Simulation summary

At the DFT (LDA) level, SrAg<sub>2</sub>Te<sub>2</sub> [No. 164] shows an E<sub>f</sub> of -0.69 eV atom⁻¹.
According to DFT-r2SCAN, AgZn<sub>2</sub>AlSe<sub>4</sub> [No. 121] has an atomic volume of 23.7 Å3/atom.
When CuBS2 (I-42d) is measured, the optical gap is 3.61 eV (at an unstated temperature, by diffuse reflectance, on a powder). According to PBEsol+D3(BJ), CuBS<sub>2</sub> [No. 122] (+2.25% biaxial strain in the (100) plane, other dimensions held) has a computed E<sub>g</sub> of 1.94 eV.
At the B3PW91 level, CdZnTe2 [R3m] shows a computed minimum vertical band gap of 1.917 eV.
At the PET-OMAD-S (machine-learned potential) level, CdGaSbS [No. 160] shows a G<sub>VRH</sub> of 21.54 GPa, an E<sub>VRH</sub> of 56.73 GPa, an elastic constant C<sub>11</sub> of 87.60 GPa, an elastic constant C<sub>12</sub> of 36.46 GPa, an elastic constant C<sub>13</sub> of 30.95 GPa and an elastic constant C<sub>33</sub> of 92.93 GPa.
According to r²SCAN+D3(BJ), ScIn<sub>3</sub>Te<sub>6</sub> [No. 146] has a computed E<sub>g</sub> of 0.29 eV.
Measurements on unstrained NbCr2 (C15, Fd-3m) find a density of 7.7 g/cm³ (298 K). At the DFT-r2SCAN level, C15 NbCr2 [Fd-3m] (+0.8% uniaxial strain along [001]) shows a ρ of 7.901 g/cm3, an average nearest-neighbor distance of 2.578 angstrom, a shortest bond length from Nb to its first coordination sphere of 2.860 angstrom, a longest Nb bond length in the first coordination shell of 2.996 angstrom and an average transverse strain of -0.315 %.
At the DFT-PBEsol level, V<sub>6</sub>PtCd [No. 200] shows a longitudinal acoustic velocity (polycrystalline average) of 5.909 km/s, an isotropic aggregate V<sub>S</sub> of 3.104 km/s and a Debye temperature derived from elastic moduli of 429.9 K.
According to HISS, Sc5Co4Ni [P4/mmm] has a total magnetic moment per atom of 0.17 μ_B/atom.
According to DFT-PBEsol, Mn<sub>6</sub>GaSn<sub>2</sub>Si<sub>3</sub> [No. 65] has a ρ of 7.745 g/cm3, an average nearest-neighbor distance of 2.481 angstrom, a cell parameter a of 3.953 angstrom, a unit-cell edge length b of 11.88 angstrom, a unit cell dimension c of 6.585 angstrom and an average distance from Ga to its 12 nearest neighbors of 2.745 angstrom.
According to PET-OMAD-S (machine-learned potential), MgCuAl [No. 63] has a lowest zone-center optical phonon frequency (negative if imaginary) of 113.0 cm⁻¹.
At the DFT-HSE06 level, HgZnSeTe [No. 160] (remark: doubtful: the gap is so narrow that the bands may be inverted) shows an effective mass of electrons of 0.05 m_e.
According to WC, Al<sub>5</sub>As<sub>3</sub>Sb<sub>2</sub> [No. 160] (remark: doubtful: it includes the strain energy of another functional's geometry) has an E<sub>f</sub> of -0.30 eV atom⁻¹.
According to DFT-PBEsol, InAl<sub>4</sub>Sb<sub>5</sub> [No. 44] (remark: doubtful) has an effective mass of electrons of 0.07 m_e.
At the r²SCAN+rVV10+SOC level, Zn2SeTe [P3m1] shows a directionally averaged hole effective mass (harmonic mean) of 0.245 m_e.
According to DFT-r2SCAN, B<sub>2</sub>NP [No. 31] (at 3 GPa) has an atomic volume of 8.5 Å3/atom.